DFT results

According to HSE06, ZrVN2 [P-6] (remark: doubtful: it includes the strain energy of another functional's geometry) has a ΔEf of -1.24 eV atom⁻¹. At the r2SCAN level, monoclinic AlGa3N3As [Pm] shows a volume of 13.5 Å^3/atom. According to HSE06, orthorhombic NbTiSi4 [F222] has a calculated band-gap energy of 0.00 eV. At the GFN1-xTB (tight binding) level, SnSiGe2 [P3m1] (+3% biaxial strain in the (0001) plane) shows a volume of 26.6 Å^3/atom. At the r2SCAN-L level, RbAu2PSe4 [I222] shows a direction-averaged hole mass mh (harmonic mean) of 0.666 m_0. At the PBEsol level, trigonal BaSi2 shows a second-order elastic constant C13 of 34.28 GPa, a second-order elastic constant C33 of 79.64 GPa, a second-order elastic constant C44 of 53.93 GPa, a polycrystalline Poisson's ratio ν (Hill average) of 0.219, a speed of sound (longitudinal, polycrystalline) of 5.032 km/s and a transverse elastic wave velocity in the polycrystal of 3.017 km/s. Experimentally, BaSi2 (Pnma) has a longitudinal speed of sound of 4.1 km/s (measured sound velocity). According to MACE-MPA-0 (machine-learned potential), hexagonal AlNi6Hf [P-6m2] has a lowest optical phonon frequency at Γ (imaginary shown as negative) of 94.42 cm^-1. At the PBEsol level, rhombohedral Zn3BeSe3Te [R3m] shows a volume of 22.4 Å^3/atom. At the PBEsol level, trigonal Be5CaAs4 [P-3m1] shows a volume of 15.3 Å^3/atom. At the HSE06 level, orthorhombic Zr3NbN4 [Pmmm] (remark: doubtful: it includes the strain energy of another functional's geometry) shows a ΔEf of -1.64 eV atom⁻¹. At the HSEsol level, orthorhombic GaNb [Cmcm] shows a lowest optical phonon frequency at Γ (imaginary shown as negative) of 95.55 cm^-1. At the MS0 level, rhombohedral Cs3TeO3F3 [R3] shows a volume of 22.0 Å^3/atom. At the HSE06 level, orthorhombic SnCa2O4 [Pnma] shows a calculated band-gap energy of 4.13 eV. In experiments on SnCa2O4 (Pbam), the band gap is 5.05 eV. According to r2SCAN, cubic SnAlSc6C2 [Fm-3m] has a mean density of states in a window of roughly ±0.4 eV centred on EF of 0.328 states/eV per atom, a modulus of rigidity (Hill average) of 90.46 GPa, a VRH Young's modulus of 211.7 GPa, a highest phonon frequency at q = 0 for the cell used in the calculation of 544.4 cm^-1, a mixing energy relative to Sc3AlC and Sc3SnC in the Pm-3m structure of -17.07 meV atom⁻¹ and a polycrystalline Poisson's ratio ν (Hill average) of 0.170. At the MS2 level, monoclinic AlNaSeS [C2] shows a CBM effective mass of 0.28 m_0. According to MACE-MPA-0 (machine-learned potential), trigonal CdTlSbCl6 [P312] has a volume of 33.9 Å^3/atom. According to PBEsol, trigonal Cu2CaAs2 [P-3m1] has a bulk modulus B of 76 GPa. At the HSE06 level, In2Te3 [P21/m] (on the lattice of Sc2Te3) shows a calculated band-gap energy of 0.37 eV. In experiments on unstrained In2Te3 (F-43m), the band gap is 1.0 eV (298 K). According to r2SCAN, trigonal V2Ti4CN [P-3m1] has a volume of 13.0 Å^3/atom. According to r2SCAN+D3(BJ), trigonal Zr3TeSe5 [P31m] (lattice parameters set to Ti3TeSe5 values) has a calculated band-gap energy of 0.00 eV. According to DD-r2SCANH, tetragonal ZrHfO4 [I-4m2] (at p = 10 GPa) has a calculated band-gap energy of 6.74 eV. According to PBEsol, Ti2VSn [Ama2] has a mean density of states in a window of roughly ±0.2 eV centred on EF of 1.698 states/eV per atom. At the HSE06 level, Y4GaSi3 [Cm] shows a bulk modulus B of 88 GPa. According to SG4, orthorhombic Ag3Mo [Pmmm] has a volume of 16.2 Å^3/atom.